According to r2SCAN, the (010) surface of TaVO5 (P21/m) (5.6 Å film) has an ionization potential (IP) of 7.2 eV.
According to WC, the (010) surface of Ga3PAsSb (Imm2) (4.1 Å film) has an ionization potential (IP) of 4.7 eV.
At the optB88-vdW level, vacancy-ordered double perovskite Cs2TeCl6(111) surface (#225) (18.1 Å film) shows an ionization potential (IP) of 6.3 eV.
At the HSE06 level, orthorhombic Ga1 N3 Sc2(100) surface (#36) (10.7 Å film) shows an ionization potential (IP) of 3.5 eV.
At the PBE0@PBE level, rocksalt MgO(110) surface (4.5 Å film) shows an ionization potential (IP) of 6.1 eV. In the lab, MgO (Fm-3m) shows an ionisation energy of 9.1 eV (UPS).
At the r²SCAN+rVV10 level, an ultrathin sheet of hexagonal In1 Te1 (#194) (3 layers) shows an ionization potential (IP) of 5.2 eV.
According to HSE06, an ultrathin sheet of rhombohedral MoS2 (3 layers) (remark: doubtful) has an ionization potential (IP) of 5.8 eV. As measured, MoS2 (2H monolayer, P63/mmc) has an ionisation energy of 6.02 eV (monolayer, UPS).
At the PBEsol level, chalcopyrite BeSiAs2(110) surface (#122) (15.1 Å film) shows an ionization potential (IP) of 5.1 eV.
At the MS2 level, rhombohedral Al5 As4 P1(11-20) surface (#160) (4.0 Å film) shows an ionization potential (IP) of 6.0 eV.
At the r2SCAN level, tetragonal Al3 As2 P1(100) surface (#119) (9.9 Å film) shows an ionization potential (IP) of 5.7 eV.
According to HSE06, an ultrathin sheet of trigonal Hf1 S1 Se1 (#156) (4 layers) (remark: doubtful) has an ionization potential (IP) of 6.1 eV.
At the AM05 level, orthorhombic Hf1 O4 Zr1(100) surface (#65) (13.7 Å film) shows an ionization potential (IP) of 7.2 eV.
According to r2SCAN, the (001) surface of rock-salt PbSe (Fm-3m) (6.2 Å film) has an ionization potential (IP) of 4.6 eV.
At the PBE level, the (010) surface of CdZnO2 (Cm) (6.8 Å film) shows an ionization potential (IP) of 5.8 eV.
At the PBE+D3(BJ) level, β-Si3N4(0001) surface (5.9 Å film) shows an ionization potential (IP) of 6.4 eV.
According to vdW-DF2, trigonal Cd2 Hg1 O4 Zn1(11-20) surface (#156) (8.7 Å film) has an ionization potential (IP) of 5.9 eV.
At the MS2 level, rocksalt NaCl(110) surface (#225) (8.1 Å film) shows an ionization potential (IP) of 6.6 eV. In experiments on NaCl (Fm-3m), the ionisation energy is 8.54 eV (photoelectric threshold).
At the PBE0@PBE level, the (11-20) surface of MgZnO2 (R-3m) (9.0 Å film) shows an ionization potential (IP) of 6.6 eV.
At the RPBE level, an ultrathin sheet of Bi2 Sb2 Se1 Te5 (remark: doubtful) shows an ionization potential (IP) of 5.0 eV.
At the HSE06 level, Te(S) in a sheet of Ga1 S1 (1 in 18) (remark: doubtful) shows an ionization potential (IP) of 6.5 eV.
At the RPBE level, the (10-10) surface of AlIn2Ga3As6 (P31m) (6.1 Å film) shows an ionization potential (IP) of 4.9 eV.
At the r2SCAN level, rhombohedral As1 Ga4 P2 Sb1(11-20) surface (#160) (8.1 Å film) shows an ionization potential (IP) of 5.2 eV.
At the PBEsol level, the (11-20) surface of In2GaAl2P5 (R3m) (8.0 Å film) shows an ionization potential (IP) of 5.5 eV.
At the PBEsol level, trigonal Pb6 S5 Se1(10-10) surface (#164) (7.3 Å film) shows an ionization potential (IP) of 5.1 eV.
According to PBEsol, the (11-20) surface of Mg2PCl (P-6m2) (6.7 Å film) has an ionization potential (IP) of 4.9 eV.
At the HSE06@PBE level, an ultrathin sheet of monoclinic Mo2 S3 Se1 (#12) (1 layer) (remark: doubtful) shows an ionization potential (IP) of 5.7 eV.
According to PBE, monoclinic In1 O3 Sc1(001) surface (#12) (19.7 Å film) has an ionization potential (IP) of 6.5 eV.
According to rVV10, rutile TiO2(110) surface (#136) (12.9 Å film) has an ionization potential (IP) of 7.5 eV. As measured, it has an ionisation energy of 8 eV ((110) face).
At the PBE+D3(BJ) level, an ultrathin sheet of monoclinic In6 S1 Se5 (#8) (2 layers) (remark: doubtful) shows an ionization potential (IP) of 5.7 eV.
At the PBEsol level, the (010) surface of GaAl4As5 (Cm) (4.0 Å film) shows an ionization potential (IP) of 5.6 eV.
At the HSE06@PBE level, the (100) surface of alpha-PbO2-type GeO2 (Pbcn) (4.3 Å film) shows an ionization potential (IP) of 9.5 eV.
At the HSE06 level, tetragonal O4 Ta1 Y1(100) surface (#119) (8.0 Å film) shows an ionization potential (IP) of 7.6 eV.